With PBEsol, we obtain for TiNiGe (titanium nickel germanide) (Pnma) (remark: doubtful: it includes the strain energy of another functional's geometry) a formation energy per atom of -0.74 eV per atom.

Calculations on Hf2CO (R-3m) with PBE (remark: doubtful: it includes the strain energy of another functional's geometry) yield a formation energy per atom of -1.75 eV per atom.

With PBEsol, we obtain for Sc2InN3 (scandium indium nitride) (Pmmm) a formation energy per atom of -1.30 eV per atom.

With LDA, we obtain for InAl2N3 (indium aluminum nitride) (R3) (remark: doubtful: it includes the strain energy of another functional's geometry) a formation energy per atom of -1.30 eV per atom.

Calculations on ordered Al0.875In0.125P0.375As0.25Sb0.375 (Pm) with vdW-DF-C09 (remark: doubtful: it includes the strain energy of another functional's geometry) yield a formation energy per atom of -0.30 eV per atom.

With r²SCAN, we obtain for WCr2Si6 (tungsten chromium silicide) (C222) (remark: doubtful: it includes the strain energy of another functional's geometry) a formation energy per atom of -0.22 eV per atom.

With PBEsol, we obtain for ZrVCo2Si2 (zirconium vanadium cobalt silicide) (Pmn2_1) (remark: doubtful: it includes the strain energy of another functional's geometry) a formation energy per atom of -0.75 eV per atom.

With r²SCAN, we obtain for Na2Li2B2O5 (P1) (remark: doubtful: it includes the strain energy of another functional's geometry) a formation energy per atom of -2.32 eV per atom.

Calculations on a sheet of ordered W0.4Mo0.6S0.6Se1.4 (Cm) (1L nanosheet) with rVV10 yield a formation energy per atom of -0.57 eV per atom.

With LDA, we obtain for Co2Ir2C (cobalt iridium carbide) (P4/mmm) (remark: doubtful) a formation energy per atom of 0.39 eV per atom.

Calculations on rock-salt TiN (Fm-3m) with PET-MAD-S 1.6 (machine-learned potential) yield a formation energy per atom of -1.99 eV per atom. In the lab, it shows a formation enthalpy of -338.1 kJ/mol (298 K).

Calculations on ordered Sb2Se0.5Te2.5 (C2/m) with WC (remark: doubtful: it includes the strain energy of another functional's geometry) yield a formation energy per atom of -0.15 eV per atom.

With PET-OMAD-S (machine-learned potential), we obtain for In2Ga2AlAs5 (R3m) a formation energy per atom of -0.26 eV per atom.

With LDA, we obtain for ordered Al0.4In0.4Ga0.2P0.6As0.4 (Pm) (remark: doubtful: it includes the strain energy of another functional's geometry) a formation energy per atom of -0.35 eV per atom.

With AM05, we obtain for NaAlSi (sodium aluminum silicide) (P4/nmm) (remark: doubtful: it includes the strain energy of another functional's geometry) a formation energy per atom of -0.07 eV per atom.

Calculations on Li4SiO4 (Cmcm) with MACE-MPA-0 (machine-learned potential) yield a formation energy per atom of -2.47 eV per atom. Measurements on Li4SiO4 (P21/m) find a formation enthalpy of -556.9 kcal/mol (298 K).

With MACE-MPA-0+D3(BJ) (machine-learned potential), we obtain for orthorhombic PbO a formation energy per atom of -1.27 eV per atom. As measured, it has a formation enthalpy of -217.3 kJ/mol (massicot, 298 K).

With LDA, we obtain for ordered Sn0.25Si0.75 (P3m1) (remark: doubtful: it includes the strain energy of another functional's geometry) a formation energy per atom of 0.14 eV per atom.

Calculations on ZrSnS4 (zirconium tin sulfide) (C2/m) with LDA (remark: doubtful: it includes the strain energy of another functional's geometry) yield a formation energy per atom of -1.11 eV per atom.

With r²SCAN, we obtain for ZrSiSe (P4/nmm) a formation energy per atom of -1.21 eV per atom.

With LDA, we obtain for intermetallic BaTl2 (P6_3/mmc) (remark: doubtful: it includes the strain energy of another functional's geometry) a formation energy per atom of -0.50 eV per atom.

With PBEsol, we obtain for CuSnO2 (copper tin oxide) (P4mm) (remark: doubtful: it includes the strain energy of another functional's geometry) a formation energy per atom of -0.84 eV per atom.

Calculations on YSc3In2P6 (yttrium scandium indium phosphide) (C2/m) with MACE-MPA-0 (machine-learned potential) yield a formation energy per atom of -0.90 eV per atom.

With PBE, we obtain for NbIrGe (Pnma) a formation energy per atom of -0.53 eV per atom.